How well do first-principles methods describe Nb2P (Pmma)?

### Volume
| source | value | notes |
|---|---|---|
| r²SCAN | 15.97 Å³/atom | calculated |
| expt. | 15.89 Å³/atom | diffraction |